First-principles data

Within HSE, NaGeSbO5 (#33) is found to have a computed bandgap of 4.5 eV. As measured, AlGdO3 (Pnma) has an optical gap of 7.08 eV (host exciton energy). Within r²SCAN, AlGdO3 (#221) is found to have a computed bandgap of 3.4 eV. LuTlS2 (#166) was studied in GW (G0W0@r2SCAN), where its computed bandgap equals 2.1 eV. Within r²SCAN, ordered ScTe0.2Se0.8 (#71) is found to have a computed bandgap of 0.0 eV. Within HSE, Ba2ErCu3O7 (Pmmm) (remark: 4f levels left out) is found to have a computed bandgap of 0.0 eV. Within HSE, BiAg2LaO2S2 (#99) is found to have a computed bandgap of 1.6 eV. NiDy2As2 (#194) was studied in HSE (remark: 4f levels left out), where its computed bandgap equals 0.0 eV. PdK2Br4Cl2 (#12) was studied in r2SCAN+rVV10, where its computed bandgap equals 0.7 eV. Within HSE, Pb2LiCsBr6 (#146) is found to have a computed bandgap of 3.4 eV. Co2YSiB (#107) was studied in HSE, where its computed bandgap equals 0.0 eV. InSb4F13 (#82) was studied in HSE, where its computed bandgap equals 4.9 eV. Within HSE, CaHI2 (C2/m) is found to have a computed bandgap of 5.0 eV. LuAgRb2Cl6 (#225) was studied in HSE, where its computed bandgap equals 5.1 eV. Within HSE, TlNpO6Te (#1) is found to have a computed bandgap of 2.6 eV. Within r2SCAN+rVV10, Y8NTe4Se3 (#166) is found to have a computed bandgap of 0.0 eV. Within HSE, AgLi5S3 (#15) is found to have a computed bandgap of 3.4 eV. Within HSE, C26H30Cl2F2N4O2Pd (#2) is found to have a computed bandgap of 3.9 eV. Within HSE, InLa5Te8 (#82) is found to have a computed bandgap of 1.1 eV. Cu2Sr3O7 (#139) was studied in r²SCAN, where its computed bandgap equals 0.0 eV. Tb2PmRb3Se6 (#12) was studied in HSE (remark: 4f levels left out), where its computed bandgap equals 2.7 eV. DyTa7O19 (P-6c2) was studied in HSE (remark: 4f levels left out), where its computed bandgap equals 4.8 eV. VLaN3 (#1) was studied in r²SCAN, where its computed bandgap equals 0.9 eV. Within HSE, C7H11N3O2S (#2) is found to have a computed bandgap of 3.2 eV. C14H28MnN2O12S2 (#2) was studied in HSE, where its computed bandgap equals 5.0 eV.